First-principles data

| Crystal | Space group | Case | Method | Result | measured |
|---|---|---|---|---|---|
| FeB-type MnB | Pnma | - | GGA-PBE | unit-cell parameter a 5.454 angstrom; unit-cell parameter b 2.986 angstrom; cell length c 4.116 angstrom; D_calc 6.515 g/cm3; average nearest-neighbour interatomic distance 1.986 angstrom; shortest interatomic distance d_min 1.805 angstrom | a = 5.56, b = 2.977, c = 4.145 Å (diffraction, on the paper's own axes), density = 6.2 g/cm³ (288 K) |
| TiO2(B) | - | - | GGA-PBE | unit-cell parameter a 12.29 angstrom; unit-cell parameter b 3.760 angstrom; cell length c 6.626 angstrom; D_calc 3.624 g/cm3; average nearest-neighbour interatomic distance 1.864 angstrom; lattice parameter β (conventional cell) 107.0 ° | a = 12.179, b = 3.741, c = 6.525 Å (powder, diffraction, on the paper's own axes), density = 3.73 g/cm³ (TiO2(B), monoclinic) |
| hexagonal MoSeTe | #187 | Fe dopant on a Mo site (Fe_Mo) (next to 6 Se), 1 in 8 | rev-vdW-DF2 | unit-cell parameter a 3.431 angstrom; cell length c 13.36 angstrom; mean dopant-site bond length (CN = 6) 2.482 angstrom; ΔV/V (per-atom volumes) -0.479 % | - |
| Pt2GeSi | - | (100) film, about 8 Å thick ({110} on the underlying tetragonal axes) | GGA-PBE | unit-cell parameter a 4.976 angstrom; unit-cell parameter b 5.059 angstrom; average nearest-neighbour interatomic distance 2.475 angstrom; vertical height h between the lowest and highest atoms 5.277 angstrom | - |
| trigonal Be2GaTi3 | #164 | - | r²SCAN | unit-cell parameter a 4.257 angstrom; cell length c 5.230 angstrom | - |
| orthorhombic Ru3Ir | #44 | - | GGA-PBEsol | unit-cell parameter a 2.700 angstrom; unit-cell parameter b 8.544 angstrom; cell length c 4.680 angstrom; D_calc 15.24 g/cm3; average nearest-neighbour interatomic distance 2.641 angstrom; shortest interatomic distance d_min 2.640 angstrom | - |
| monoclinic Ir4ZnAlB4 | #12 | - | GGA-PBEsol | unit-cell parameter a 12.60 angstrom; unit-cell parameter b 2.907 angstrom; cell length c 6.246 angstrom; D_calc 13.55 g/cm3; average nearest-neighbour interatomic distance 2.234 angstrom; lattice parameter β (conventional cell) 104.4 ° | - |
| hexagonal InGaS2 | #187 | - | PBE+D3(BJ) | unit-cell parameter a 3.735 angstrom; cell length c 15.71 angstrom | - |
| monoclinic YAl4N5 | #12 | Hf dopant on an Al site (Hf_Al) (6-fold site), 1 in 24 | r²SCAN | unit-cell parameter a 9.816 angstrom; unit-cell parameter b 2.964 angstrom; cell length c 7.690 angstrom; mean dopant-site bond length (CN = 6) 2.170 angstrom; ΔV/V (per-atom volumes) 1.794 % | - |
| Al2TeSe | - | sheet | r²SCAN | unit-cell parameter a 3.929 angstrom; average nearest-neighbour interatomic distance 2.553 angstrom; vertical height h between the lowest and highest atoms 4.968 angstrom; average bond length from Se to its 3 closest atoms 2.503 angstrom | - |
| hexagonal HfMoN2 | #187 | - | GGA-PBEsol | unit-cell parameter a 2.928 angstrom; cell length c 5.766 angstrom | - |
| rutile-type IrO2 | - | N dopant on an O site (N_O), 1 in 16 | GGA-PBEsol | unit-cell parameter a 4.482 angstrom; cell length c 3.153 angstrom; mean dopant-site bond length (CN = 3) 1.916 angstrom; ΔV/V (per-atom volumes) 0.021 % | - |
| orthorhombic TiV3O8 | #65 | N dopant on an O site (N_O) (site 3 of 3), 1 in 16 | r²SCAN | unit-cell parameter a 6.390 angstrom; unit-cell parameter b 6.640 angstrom; cell length c 5.748 angstrom; mean dopant-site bond length (CN = 3) 1.947 angstrom; ΔV/V (per-atom volumes) 2.693 % | - |
| chalcopyrite AgGaSe2 | - | - | GGA-PBE | unit-cell parameter a 6.046 angstrom; cell length c 11.27 angstrom; D_calc 5.410 g/cm3; average nearest-neighbour interatomic distance 2.513 angstrom; shortest interatomic distance d_min 2.462 angstrom | a = 5.985, c = 10.9 Å (chalcopyrite, 298 K), density = 5.71 g/cm³ (single crystal) |
| cubic KVH3 | #221 | Cr dopant on a vanadium site (Cr_V), 1 in 8 | r²SCAN | unit-cell parameter a 3.886 angstrom; mean dopant-site bond length (CN = 6) 1.938 angstrom; ΔV/V (per-atom volumes) 0.052 % | - |
| monoclinic Ge3C | #8 | Al dopant on a Ge site (Al_Ge) (site 7 of 9), 11.1% Al | GGA-PBE | unit-cell parameter a 12.18 angstrom; unit-cell parameter b 3.487 angstrom; cell length c 10.84 angstrom; mean nearest-neighbor distance dNN of the dopant site 2.000 angstrom; ΔV/V (per-atom volumes) -1.835 % | - |
| ZnAl2O4 | I41/amd | Pb substituting for Al, 1 in 8 | GGA-PBE | unit-cell parameter a 5.918 angstrom; cell length c 8.333 angstrom; mean dopant-site bond length (CN = 6) 2.273 angstrom; ΔV/V (per-atom volumes) 6.648 % | - |
| trigonal FeI2 | #164 | Zn dopant on a Fe site (Zn_Fe), 1 in 8 | rev-vdW-DF2 | unit-cell parameter a 3.984 angstrom; cell length c 6.619 angstrom; mean dopant-site bond length (CN = 6) 2.832 angstrom; ΔV/V (per-atom volumes) 1.162 % | - |
| tetragonal Hf3Ge2 | #127 | - | r²SCAN | unit-cell parameter a 7.103 angstrom; cell length c 3.696 angstrom | a = 7.06, c = 3.72 Å (U3Si2 type) |
| Al2CS | R3m | - | GGA-PBE | unit-cell parameter a 3.460 angstrom; cell length c 18.23 angstrom | - |
| Nb3CN2 | I4/mmm | Ta substituting for Nb (next to 1 C and 5 N), 3.7% Ta | GGA-PBEsol | unit-cell parameter a 3.111 angstrom; cell length c 13.25 angstrom; mean dopant-site bond length (CN = 6) 2.174 angstrom; ΔV/V (per-atom volumes) 0.054 % | - |
| monoclinic LaYTa2O8 | #5 | - | r²SCAN | unit-cell parameter a 7.116 angstrom; unit-cell parameter b 11.22 angstrom; cell length c 5.110 angstrom | - |
| corundum-type Ti2O3 | - | - | GGA-PBEsol | unit-cell parameter a 5.049 angstrom; cell length c 13.90 angstrom; D_calc 4.665 g/cm3; average nearest-neighbour interatomic distance 2.002 angstrom; shortest interatomic distance d_min 2.002 angstrom | a = 5.172, c = 13.68 Å, density = 4.486 g/cm³ (298 K) |
| In4PAsSb2 | Pm | - | GGA-PBEsol | unit-cell parameter a 7.251 angstrom; unit-cell parameter b 4.404 angstrom; cell length c 7.643 angstrom; D_calc 5.502 g/cm3; average nearest-neighbour interatomic distance 2.644 angstrom; average bond length from In to its 4 closest atoms 2.709 angstrom | - |
| Y2Sc3N5 | C2/m | O substituting for N (next to 3 Sc and 3 Y), 1 in 15 | GGA-PBEsol | unit-cell parameter a 10.83 angstrom; unit-cell parameter b 3.274 angstrom; cell length c 8.027 angstrom; mean dopant-site bond length (CN = 6) 2.357 angstrom; ΔV/V (per-atom volumes) -0.519 % | - |
| InAsS4 | P2/m | - | PBE+D3(BJ) | unit-cell parameter a 5.568 angstrom; unit-cell parameter b 3.529 angstrom; cell length c 6.249 angstrom; D_calc 4.302 g/cm3; average nearest-neighbour interatomic distance 2.459 angstrom; lattice parameter β (conventional cell) 91.84 ° | - |
| As2Sb2SeTe5 | Cm | - | GGA-PBE | unit-cell parameter a 7.218 angstrom; unit-cell parameter b 4.165 angstrom; cell length c 20.55 angstrom | - |
| α-LiGaO2 | - | N dopant on an O site (N_O), 1 in 14 | r²SCAN | unit-cell parameter a 2.933 angstrom; cell length c 14.32 angstrom; mean dopant-site bond length (CN = 6) 2.122 angstrom; ΔV/V (per-atom volumes) 0.870 % | - |
| alpha-Sn | Fd-3m | - | GGA-PBEsol | unit-cell parameter a 6.540 angstrom; D_calc 5.638 g/cm3; average nearest-neighbour interatomic distance 2.832 angstrom; average bond length from Sn to its 4 closest atoms 2.832 angstrom | a = 6.489 Å (α, diamond, below 13 C), density = 5.769 g/cm³ (gray, cubic, 298 K) |
| tetragonal CaSrO4 | #97 | - | GGA-PBEsol | unit-cell parameter a 4.851 angstrom; cell length c 6.307 angstrom; D_calc 4.290 g/cm3; average nearest-neighbour interatomic distance 1.832 angstrom; shortest interatomic distance d_min 1.486 angstrom | - |
| monoclinic Mg7ZnO8 | #10 | Li dopant on a Mg site (Li_Mg) (site 3 of 5), 14.3% Li | GGA-PBEsol | unit-cell parameter a 5.132 angstrom; unit-cell parameter b 2.987 angstrom; cell length c 9.849 angstrom; mean dopant-site bond length (CN = 6) 2.137 angstrom; ΔV/V (per-atom volumes) -1.296 % | - |
| monoclinic HfTi3Si3Ge | #6 | Zr dopant on a Ti site (Zr_Ti) (site 3 of 3), 1 in 12 | r²SCAN | unit-cell parameter a 5.106 angstrom; unit-cell parameter b 3.697 angstrom; cell length c 6.694 angstrom; mean dopant-site bond length (CN = 7) 2.744 angstrom; ΔV/V (per-atom volumes) 1.165 % | - |